Simulation summary

When La16MnPd31B32C16 (I-42m, #121) (no spin) is calculated with r²SCAN, the V/N is 13 Å³ per atom.
When Cu2Al2Te3S (C2, #5) is calculated with the study of doping limits (r²SCAN+rVV10, against HSE06's band edges), the n-type doping limit (E_CBM − E_F) is 1.148 eV and the VBM-referenced Fermi energy at the hole-doping limit is -0.15 eV.
We ran r²SCAN+rVV10 on Ag8In7ZrTe8Se8 (C2, #5) and found that its crystal density is 5.80 g/cm3, its energy above the lowest-energy combination of other phases is 82 meV/atom, its cohesive energy per atom is 3.27 eV per atom and its density of states at the Fermi level is 0.08 per eV per atom.
We ran r²SCAN on a neutral O monovacancy (V_{O}) in Hf3ZrO8 (P1, #1) (O-rich) and found that its E_f is 6.5 eV.
When a (010)-oriented PdGeS surface (Pca2_1, #29) is calculated with r²SCAN, the ionization potential (IP) is 5.8 eV.
We ran PBEsol on Co in an interstitial position (Co_{i}) in Ti5TaC5 (C2/m, #12) and found that its Co–host binding energy for a single guest atom is -2.31 eV, its effective volume of one added cobalt atom is 8.3 Å3 and its ΔM_tot of the cell on adding one Co atom is 0.00 μB.
We ran a hydrogen-like model (on r²SCAN+rVV10's band mass) on a Cu dopant on a Zn site (Cu_{Zn}) in Ag2ZnGeTe4 (I-4, #82) (remark: a hydrogen-like estimate) and found that its E_A − E_V is 0.03 eV and its deepest defect level measured from the nearest band edge is 0.03 eV.
We ran HSE06 on Ag2HgGeS4 (Pc, #7) and found that its calculated min. direct gap is 1.53 eV and its calculated E_gap with SO coupling is 1.52 eV.
We ran r²SCAN+rVV10 on KNd2NbO6 (P2_1/c, #14) (remark: 4f moments left out) and found that its net spin moment is 0.0 Bohr magnetons per atom.
We ran the study of a defect (r²SCAN+rVV10, along one configuration coordinate) on a Cr dopant on an In site (Cr_{In}) in InP and found that its defect luminescence FWHM at 300 K is 0.28 eV and its HR factor of the defect is 8.4.
When Ni2As (Cmc21) is calculated with r²SCAN, the shear modulus G is 57 GPa and the Young's modulus is 154 GPa.
We ran r²SCAN+U on Mn24Si8O32BrF15 (P1, #1) and found that its shear modulus G is 40 GPa and its Young's modulus is 108 GPa.
When Zr2Rh5ZnB2 (P4/mbm, #127) is calculated with r²SCAN, the net spin moment is 0.0 Bohr magnetons per atom.
We ran a hybrid's calculation of manganese's light (HSE06 ΔSCF on r²SCAN+U's structure, scaled to measurement) on BaZn2O3 (Immm, #71) and found that its Mn²⁺ emission energy is 1.637 eV.
When BaYCuTe3 (Cmcm, #63) is calculated with the study of doping limits (r²SCAN+rVV10, against HSE06's band edges), the n-type doping limit (E_CBM − E_F) is 0.32 eV and the VBM-referenced Fermi energy at the hole-doping limit is -0.34 eV.
When Zn in an interstitial position (Zn_{i}) in BeGeN2 (Pna2_1, #33) is calculated with the study of a defect (r²SCAN, against HSE06's band edges), the defect formation energy for a midgap Fermi level, minimized over the allowed atomic chemical potentials is 6.85 eV and the energy to form the interstitial from its elemental reservoir at a mid-gap Fermi level is 6.85 eV.
We ran r²SCAN on KBi5Nb4O18 (Cm) and found that its V/N is 14 Å³ per atom.
When Cu2CdGeTeSe3 (Cm, #8) is calculated with HSE06, the calculated band gap is 0.8 eV.
When Al2Si2O7 (C2/c) is calculated with HSE06, the calculated band gap is 7.2 eV.
When a (10-1)-oriented Na2CuTaSe4 surface (C2/c, #15) is calculated with r²SCAN, the surface energy per unit area is 0.1 J/m².
We ran r²SCAN+rVV10 on AgCuCdSnSe4 (I-4, #82) and found that its shear modulus G is 16 GPa and its Young's modulus is 44 GPa.
We ran r²SCAN+rVV10 on Ba6Zn7F26 (C2/m) (remark: with most of the surface rearranged) and found that its elongation of the Wulff shape is 1.02, its Wulff shape flatness is 1.144, its surface area fraction of the dominant form on the equilibrium crystal shape is 27 %, its weighted surface energy of the Wulff shape is 0.72 J/m², its formation energy of a 5 nm nanoparticle is -3.315 eV per atom and its Wulff shape sphericity Ψ is 0.93.
We ran r²SCAN on a (010)-oriented Tl2SiSe3 surface (P-1, #2) and found that its ionization potential (IP) is 5.0 eV.
We ran r²SCAN on the (010) surface of Ca7Pb3O2 (Cmmm) and found that its E_ad (intact N2, r2SCAN) is -0.26 eV.